DFT results

CoNi2Si6 (P-3m1)
functional: PBEsol
near-Fermi-level density of states (DOS, window half-width ≈ 0.2 eV): 0.178 states/eV per atom

NbVC2 (R-3m)
functional: PBE
near-Fermi-level density of states (DOS, window half-width ≈ 0.2 eV): 0.442 states/eV per atom
mean magnitude of the group velocity on the Fermi surface: 4.761 10⁵ m/s

vanadium diselenide (P-3m1)
functional: PBE+D3(BJ)
E_form: -0.69 eV/atom

yttrium orthoaluminate (Imma), at 9 GPa
functional: PET-MAD-S 1.6 (machine-learned potential)
average volume per atom: 9.7 Å³ per atom
measured: YAlO3 (P63/mmc) at ambient pressure: volume 12.34 Å³/atom (diffraction)